At the PBEsol level, cubic RbGaH4 (F-43m) (+0.5% biaxial strain in the (111) plane) shows a lowest optical phonon frequency at Γ (imaginary shown as negative) of 78.82 cm-1, an average high-frequency dielectric constant of 2.814, a long-wavelength index of refraction (isotropic average) of 1.678 and a refractive index difference ne − no of 0.001.
According to SevenNet-0 (machine-learned potential), Al4ZnGa (P4/mmm) has a volume per atom of 16.6 Å³ per atom.
At the LDA level, trigonal AlGeTe3 (P-31m) shows a lowest optical phonon frequency at Γ (imaginary shown as negative) of 51.77 cm-1.
At the HISS level, TaAgZnIn (P4mm) (on the lattice of ZrAgZnIn) shows a density of electronic states g(E) within roughly 0.2 eV on either side of the Fermi level of 0.305 states/eV per atom and a ⟨vF⟩ of 5.908 10⁵ m/s.
At the PET-OMat-S (machine-learned potential) level, orthorhombic AlB2PAs2 (Imm2) (+2% uniaxial strain along [010], other dimensions held) shows a strain energy per atom of 4.468 meV per atom and a tension-positive uniaxial stress of 4.423 GPa.
Measurements on Ge (Fd-3m) find a volume of 22.64 Å³/atom (298 K, diffraction). At the PET-OMat-S (machine-learned potential) level, orthorhombic Ge (Cmcm) shows a volume per atom of 25.9 Å³ per atom.
At the SevenNet-0+D3(BJ) (machine-learned potential) level, rhombohedral LiAg3TiSe3S (R3m) shows a volume per atom of 23.7 Å³ per atom.
According to PET-MAD-S 1.6 (machine-learned potential), Hf8Rh2AgAu (I4/mmm) (-3% biaxial strain in the (110) plane) has a volume per atom of 19.1 Å³ per atom.
At the SCAN0 level, monoclinic Cs2SiS3 (C2/m) (-2.25% uniaxial strain along [010]) shows a calculated smallest direct gap of 5.004 eV.
According to MACE-MPA-0 (machine-learned potential), trigonal In2Al4P3Sb3 (P3m1) (-1% biaxial strain in the (11-20) plane) has a volume per atom of 26.3 Å³ per atom.
At the r2SCAN+rVV10 level, monoclinic Zr2CoSi2 (C2/m) shows a density of electronic states g(E) within roughly 0.2 eV on either side of the Fermi level of 0.666 states/eV per atom.
According to r2SCAN, orthorhombic B2PAs (Pmc21) (-1.2% biaxial strain in the (001) plane) has a strain energy per atom of 5.104 meV per atom and a direction-averaged in-plane stress σip (positive for tension) of -5.533 GPa.